r2SCAN0 run on Ga4Se3Te3 (space group Cm) finished: theoretical widest gap near the Fermi level = 2.488 eV, theoretical gap between filled and empty levels = 2.488 eV
HSE run on ZnAl₂Se₃Te (space group P1, triclinic), neutral aluminum vacancy (site 2 of 2), 35 atoms/cell finished: theoretical widest gap near the Fermi level = 1.025 eV, theoretical gap between filled and empty levels = 0.819 eV, net spin moment of the cell = 1 μB, largest spin moment on one atom = 0.336 μB
HSE run on Cu2ZnSiS4 (space group Pmn21), Hg substituting for Cu, 1 in 8 finished: theoretical widest gap near the Fermi level = 1.585 eV, theoretical gap between filled and empty levels = 0.000 eV [experiment: undoped Cu2ZnSiS4 (orthorhombic, wurtzite-derived, Pmn21): band gap 3.04 eV]
r²SCAN run on K₂AuBi (space group Cmcm, orthorhombic) finished: theoretical widest gap near the Fermi level = 1.209 eV, theoretical gap between filled and empty levels = 1.209 eV
r2SCAN+rVV10 run on NaIrS2 (space group R-3m), As substituting for S, 1 in 26 finished: theoretical widest gap near the Fermi level = 1.025 eV, theoretical gap between filled and empty levels = 0.093 eV
B1WC run on CsTe (space group Pbam, orthorhombic), barium at the cesium position, 25% Ba doping finished: theoretical widest gap near the Fermi level = 0.917 eV, theoretical gap between filled and empty levels = 0.917 eV, net spin moment of the cell = 1 μB, largest spin moment on one atom = 0.308 μB
vdW-DF2 run on CaYCuSTe₂ (space group Cmcm, orthorhombic), chlorine at the tellurium position, substituted fraction x = 1/12 finished: theoretical widest gap near the Fermi level = 0.663 eV, theoretical gap between filled and empty levels = 0.000 eV
HSE run on ZnC₄H₂O₄ (space group C2/c, monoclinic), phosphorus at the carbon position (next to 1 H), 4.17% P doping (remark: doubtful) finished: theoretical widest gap near the Fermi level = 2.259 eV
HSE06+D3(BJ) run on In₃AlSe₆ (space group Cm, monoclinic), zirconium at the indium position (4-fold site), substituted fraction x = 1/12 finished: theoretical widest gap near the Fermi level = 0.236 eV, theoretical gap between filled and empty levels = 0.000 eV
GW (G₀W₀@r2SCAN) run on MgHfTi₂O₇ (space group C2, monoclinic) finished: theoretical widest gap near the Fermi level = 6.242 eV, theoretical gap between filled and empty levels = 6.242 eV
LDA (VWN) run on cubic perovskite SrSiO₃ finished: theoretical widest gap near the Fermi level = 2.873 eV, theoretical gap between filled and empty levels = 2.873 eV
HSE run on CaTa₂O₆ (space group C2/m, monoclinic), neutral interstitial oxygen, 36 atoms/cell finished: theoretical widest gap near the Fermi level = 5.236 eV, theoretical gap between filled and empty levels = 5.236 eV [experiment: undoped CaTa2O6 (phase not stated): band gap 4.0 eV]
HSE run on Cd₃HgSe₂Te₂ (space group Cmm2, orthorhombic), bismuth at the selenium position, substituted fraction x = 1/8 finished: theoretical widest gap near the Fermi level = 0.277 eV, theoretical gap between filled and empty levels = 0.000 eV
DD-RSH-CAM run on vacancy-ordered double perovskite Rb₂TeI₆ (space group P4/mnc, tetragonal), neutral iodine vacancy (3-fold site), 36 atoms/cell finished: theoretical widest gap near the Fermi level = 2.067 eV, theoretical gap between filled and empty levels = 2.067 eV, net spin moment of the cell = 1 μB, largest spin moment on one atom = 0.446 μB [experiment: undoped Rb2TeI6 (P4/mnc): optical gap 1.46 eV (300 K, diffuse reflectance)]
HSE06+D3(BJ) run on β-As2Te3 (space group R-3m) finished: theoretical widest gap near the Fermi level = 0.277 eV, theoretical gap between filled and empty levels = 0.277 eV [experiment: As2Te3 (amorphous): optical gap 0.83 eV (298 K, from (αħω)^1/2 extrapolation)]
r2SCAN+rVV10 run on MgPd₃O₆ (space group Cmmm, orthorhombic), neutral oxygen vacancy (3-fold site), 40 atoms/cell finished: theoretical widest gap near the Fermi level = 0.213 eV, theoretical gap between filled and empty levels = 0.213 eV